| Compound | Symmetry | Case | Functional | Result | experimental value |
|---|---|---|---|---|---|
| ZrMoN2 | P-6m2 | +1% biaxial strain in the (0001) plane | r²SCAN | mean density of states in a window of roughly ±0.2 eV centred on E_F 0.210 states/eV per atom; average electron speed at the Fermi level 2.281 10⁵ m/s | - |
| Nb3ZrC2 | Cm | - | GGA-PBEsol | mean density of states in a window of roughly ±0.2 eV centred on E_F 0.686 states/eV per atom | - |
| ZrNbTi2Si4 | Pmmm | at 2.5 GPa | GGA-PBEsol | mean density of states in a window of roughly ±0.2 eV centred on E_F 0.550 states/eV per atom | - |
| CoNiB | Fmmm | - | WC | mean density of states in a window of roughly ±0.2 eV centred on E_F 0.872 states/eV per atom; max. atomic spin moment m_s 0.000 μ_B | - |
| nisbite (nickel diantimonide) | - | +2.4% biaxial strain in the (001) plane | GGA-PBE | mean density of states in a window of roughly ±0.2 eV centred on E_F 0.486 states/eV per atom; direction-averaged in-plane stress σ_ip (positive for tension) 2.974 GPa | - |
| Pb3Si5 | Pmm2 | - | RPBE | mean density of states in a window of roughly ±0.2 eV centred on E_F 0.262 states/eV per atom | - |
| Co2B | I4/mcm | +2% biaxial strain in the (001) plane | DFT-LDA | mean density of states in a window of roughly ±0.2 eV centred on E_F 1.200 states/eV per atom; spin polarisation near the Fermi level -45.17 %; max. atomic spin moment m_s 0.693 μ_B; strain energy per atom 10.58 meV atom⁻¹; direction-averaged in-plane stress σ_ip (positive for tension) 10.01 GPa | unstrained Co2B (tetragonal I4/mcm): ordered moment 0.76 μB (for Co, magnetization) |
| BiSbO2Te2 | Cmmm | at 1.5 GPa | optB88-vdW | mean density of states in a window of roughly ±0.2 eV centred on E_F 0.364 states/eV per atom | - |